Simulation summary

formula; symmetry; system; theory; remark; result; lab value
VN; P63mc; on the lattice of MoN; PBEsol; -; density of states N(E) averaged over approximately EF ± 0.4 eV 0.538 states/eV per atom; -
SnGe7Pb4; P3m1, No. 156; -; PET-MAD-S 1.6 (machine-learned potential); -; "G_Hill 21.29 GPa; Young's modulus (Voigt–Reuss–Hill average) 55.54 GPa; elastic constant C11 75.40 GPa; elastic constant C12 33.25 GPa; elastic constant C13 29.83 GPa; elastic constant C33 90.11 GPa"; -
Cs2AgTaS4; Fddd, No. 70; -1.5% [100] uniaxial strain; PBEsol; doubtful; conduction-band effective mass 1.06 m0; -
cubic Na3SbS4; -; -; r2SCAN; -; "unit-cell edge length a 7.170 Å; mass per unit volume 2.873 g cm⁻³; average nearest-neighbor distance ⟨dNN⟩ 2.570 Å"; a = 7.191 Å (cubic)
Li2AgAlN2; Pmn21, No. 31; -; PBE; -; longest Ag–neighbour distance in the first coordination sphere 2.999 Å; -
Ba2TiSnO6; P4/mmm, No. 123; biaxially strained by -2% in the (110) plane; PBE; -; "unit-cell edge length a 4.103 Å; lattice constant c 8.033 Å; mass per unit volume 6.599 g cm⁻³; average nearest-neighbor distance ⟨dNN⟩ 2.172 Å; shortest bond length from Ti to its first coordination sphere 1.934 Å; longest Ti–neighbour distance in the first coordination sphere 2.052 Å"; -
Al2NP; P-6m2, No. 187; -; LDA; without LO-TO splitting; highest phonon wavenumber at q = 0 (without LO–TO splitting) 752 cm^-1; -
Ag3AuCl4; P-43m, No. 215; -; PET-OMat-S (machine-learned potential); -; formation enthalpy -0.44 eV per atom; -
hcp Fe; -; +1.5% [11-20] uniaxial strain; EAM (force field); without LO-TO splitting; highest phonon wavenumber at q = 0 (without LO–TO splitting) 261 cm^-1; -
cubic Li3Bi; Fm-3m; -2.25% uniaxial strain along [111], other dimensions held; r2SCAN; -; "reciprocal of the direction-averaged inverse hole effective mass 0.219 m0; strain energy Es 2.841 meV atom⁻¹; applied uniaxial stress (σ > 0 for tension) -2.146 GPa"; -
NbW3Se8; P-6m2, No. 187; biaxially strained by +2% in the (0001) plane; LDA; -; density of states N(E) averaged over approximately EF ± 0.4 eV 0.228 states/eV per atom; -
wurtzite AlP; P63mc, No. 186; -; PBE; -; theoretical electronic band gap 1.96 eV; AlP (F-43m): band gap = 2.45 eV (300 K, indirect absorption edge)
ScInAlN3; I4mm, No. 107; -1% [110] uniaxial strain; PET-OMAD-S (machine-learned potential); -; cell volume per atom 10.8 Å³ per atom; -
SnGe2O6; C2, No. 5; biaxially strained by -1% in the (010) plane; PBEsol; doubtful; reciprocal of the direction-averaged inverse hole effective mass 4.488 m0; -
Ca3BPO3; P63/mmc, No. 194; -; SevenNet-0 (machine-learned potential); -; formation enthalpy -2.36 eV per atom; -
Cu3Co3WO8; R-3m, No. 166; -; r2SCAN; -; highest spin moment of any atom 2.620 Bohr magnetons; -
Ga2BAs3; P3m1; +3.6% biaxial strain in the (10-10) plane; PET-MAD-S 1.6 (machine-learned potential); -; "strain energy Es 27.50 meV atom⁻¹; average in-plane stress (σxx + σyy)/2 (tensile > 0) 5.824 GPa"; -
Li2ScBiS4; C2/m, No. 12; -; PBEsol; -; mean distance between the scandium site and the 6 closest atoms 2.601 Å; -
CrMoC2; Pmm2; -; SevenNet-l3i5 (machine-learned potential); -; frequency of the lowest Γ-point optical mode (negative values denote imaginary frequencies) 134.4 cm^-1; -
CaYAl8; Cmmm; -; PBE+U; -; density of states N(E) averaged over approximately EF ± 0.2 eV 0.540 states/eV per atom; -
Sc2MgSnO6; P-6m2, No. 187; -; MACE-MPA-0+D3(BJ) (machine-learned potential); -; elastic constant C44 67.12 GPa; -
V2O3; R-3m, No. 166; -; r2SCAN; -; density of states N(E) averaged over approximately EF ± 0.2 eV 0.391 states/eV per atom; -
InSbSeTe2; -; ultrathin sheet; PBE; doubtful; ionization energy 5.42 eV; -
P; -; sheet; PBEsol+D3(BJ); -; mean in-plane stiffness (2D Young's modulus) 56.41 N/m; -
ZrSe2; -; ultrathin sheet; PBEsol; -; frequency of the lowest Γ-point optical mode (negative values denote imaginary frequencies) 106.2 cm^-1; -
CaGa2S4; Cccm, No. 66; +1.5% strain along [100], no Poisson relaxation; PBEsol; -; theoretical electronic band gap 2.42 eV; unstrained CaGa2S4 (orthorhombic, Fddd): band gap = 4.2 eV
LiV7O12; C2/m; -; r2SCAN; -; magnetization M 0.03 μB/atom; -
Ge2Bi2Te5; Cm, No. 8; -3% strain along [010], no Poisson relaxation; HSE06@PBE; doubtful; theoretical electronic band gap 0.76 eV; -
GaAlPBi; P1; -; LDA; doubtful: it includes the strain energy of another functional's geometry; ΔE relative to the Pmm2 configuration 9.820 meV atom⁻¹; -
WMo2; Fmmm, No. 69; -; PBE; -; "unit-cell edge length a 3.170 Å; unit-cell edge length b 4.482 Å; lattice constant c 13.46 Å; mass per unit volume 13.05 g cm⁻³; average nearest-neighbor distance ⟨dNN⟩ 2.743 Å; shortest bond length from Mo to its first coordination sphere 2.741 Å"; -
hcp Cd; P63/mmc, No. 194; biaxially strained by +2% in the (0001) plane; AM05; -; cell volume per atom 21.3 Å³ per atom; unstrained Cd (P63/mmc): volume = 21.59 Å³/atom (diffraction)
NbC; P63mc, No. 186; -; r²SCAN+SOC; doubtful: it includes the strain energy of another functional's geometry; formation enthalpy -0.16 eV per atom; NbC (fcc, Fm-3m): formation enthalpy = -140.6 kJ/mol (298 K)